DFT results

PBE run on (11-20)-oriented TiCrC2 surface in R-3m, 4.4 Å slab (remark: doubtful) finished: density of states within about 0.2 eV of the Fermi level = 0.553 states/eV per atom
LDA run on TiSn2NbS8 in P3m1 finished: density of states within about 0.4 eV of the Fermi level = 0.240 states/eV per atom
MACE-MPA-0+D3(BJ) (machine-learned potential) run on LaY3O4I4 in I4mm finished: volume = 24.2 Å³ per atom
PET-OMAD-S (machine-learned potential) run on (010)-oriented ordered InP0.5As0.25Sb0.25 surface in Cm, 10.9 Å slab finished: surface energy = 0.53 J/m²
PBEsol run on β-NaFeO2-type LiGaSe2, point defect Br_Se (site 1 of 2), substitution level 1/16 finished: lattice constant a = 7.024 Å, lattice constant b = 8.245 Å, lattice constant c = 6.577 Å, mean distance from the doped site to its 4 nearest neighbours = 2.648 Å, change in volume per atom = 1.592 %
PBEsol run on PtNi3Al4 in Cmmm finished: lattice constant a = 5.823 Å, lattice constant b = 11.57 Å, lattice constant c = 2.945 Å, density = 8.021 g/cm³, mean distance to the nearest neighbour = 2.504 Å, shortest distance between two atoms = 2.485 Å
PBEsol run on CuAu-type In0.5Ga0.5As, neutral point defect v_In, 32 atoms/cell (remark: doubtful: the moment doesn't fit the electron count, so bands are partly filled on this k-mesh) finished: net spin moment of the cell = 0.849 μB, largest spin moment on one atom = 0.054 μB
PET-MAD-S 1.6 (machine-learned potential) run on ordered B3Al0.5In0.5P2As2 in P1 finished: bulk modulus = 117 GPa
vdW-DF-cx run on AgSiF6 in P-1, sheet, N = 2 layers finished: density of states within about 0.2 eV of the Fermi level = 0.687 states/eV per atom
PBEsol run on NbSiP in P4/nmm, neutral point defect v_P, 24-atom supercell, elemental reference states finished: defect formation energy = 2.81 eV
PW91 run on (10-10)-oriented NiAs-type BiNi surface, 14.2 Å slab (remark: doubtful: it includes the strain energy of another functional's geometry) finished: surface energy = 0.64 J/m²
r2SCAN run on TaMoN2 in P3m1, neutral point defect H_i, 32-atom supercell, elemental reference states finished: defect formation energy = 2.04 eV
PBEsol run on B1 ZrC finished: density of states within about 0.4 eV of the Fermi level = 0.163 states/eV per atom
MACE-MPA-0 (machine-learned potential) run on (001)-oriented HfSnO4 surface in P21/c, 5.4 Å slab finished: surface energy = 1.23 J/m²
r2SCAN run on Zn4S3Se in Amm2, neutral Zn vacancy (next to 2 S and 2 Se), 48-atom cell finished: mean outward shift of the defect site's first shell of neighbours = -0.129 Å, largest shift of a host atom = 0.220 Å
PBE run on CuSe2 in Pnnm, neutral point defect v_Cu, 24-atom supercell, Se-rich conditions (remark: doubtful: it includes the strain energy of another functional's geometry) finished: defect formation energy = 0.28 eV
MACE-MPA-0 (machine-learned potential) run on AlFeP2S6, sheet (remark: doubtful: the cell and its end members may not have kept one structure) finished: energy of mixing from FePS3 and AlPS3 as such sheets = -16.04 meV/atom
r2SCAN run on HfTi3O8 in Cm finished: calculated widest gap near the Fermi level = 3.252 eV, calculated gap between filled and empty levels = 3.252 eV
PBEsol run on BP in Imm2, neutral point defect B_P, -1.2% biaxial strain in the (110) plane, 32-atom supercell finished: calculated widest gap near the Fermi level = 0.779 eV, calculated gap between filled and empty levels = 0.000 eV [lab value: undoped BP (zinc blende, F-43m): band gap 2.0 eV]
PBEsol run on ordered Hf0.25Zr0.75O2 in P-4m2 finished: mean electronic relative permittivity = 5.455
PET-OMat-S (machine-learned potential) run on (110)-oriented Fe2PtNi surface in Pmmm, 4.2 Å slab finished: surface energy = 1.85 J/m²
PBE run on (001)-oriented ZrTa2C3 surface in Immm, 4.8 Å slab finished: surface energy = 3.82 J/m²
GFN1-xTB (tight binding) run on SnGeSi22 in P1 (remark: doubtful) finished: mean electron mass = 0.38 electron masses
PBEsol run on (010)-oriented Ti3MoN2 surface in Imm2, 4.1 Å slab finished: density of states within about 0.2 eV of the Fermi level = 0.974 states/eV per atom
PET-MAD-S 1.6 (machine-learned potential) run on AgCuSnSe3 in Cm finished: shear modulus (Hill average) = 16.27 GPa, Young's modulus (Hill average) = 44.28 GPa
r²SCAN+rVV10 run on CuNi3I8 in C2/m, sheet, 1 layer thick finished: calculated band gap = 0.00 eV
PBEsol run on LaScO3 in P3m1 (remark: doubtful) finished: volume = 13.6 Å³ per atom [lab value: LaScO3 (Pnma): volume 13.31 Å³/atom (diffraction)]
PET-OMAD-S (machine-learned potential) run on Ti3Ta3Al2C4 in P3m1 finished: elastic constant C44 = 129.7 GPa, Poisson's ratio (Hill average) = 0.220
HSE06@PBE run on Bi2Se3 in Pnma, (010) surface, 6.2 Å film finished: calculated band gap = 1.72 eV [lab value: Bi2Se3 (layered, ambient-pressure phase, R-3m): band gap 0.16 eV (optical)]
MACE-MPA-0 (machine-learned potential) run on PtPdGeSi in Pmn21 finished: bulk modulus = 143 GPa
PBE+D3(BJ) run on Hf2TiSe6 in C2/m, sheet, N = 2 layers finished: mean distance to the nearest neighbour = 2.606 Å, height between the outermost atoms = 9.294 Å, mean spacing of the layers = 6.040 Å
PBEsol run on ordered ThAs0.75P0.25 in Im-3m (remark: doubtful: the cell and its end members may not have kept one structure) finished: energy of mixing from ThP and ThAs in the Pm-3m structure = 8.889 meV/atom